Formula	Symmetry	Method	Calculated VBM–CBM gap [eV]	expt.
indium(II) telluride (InTe)	R-3m, No. 166	PBE0	1.43	InTe (tetragonal TlSe-type, I4/mcm): band gap = 0.4 eV (77 K, scanning tunnelling spectroscopy)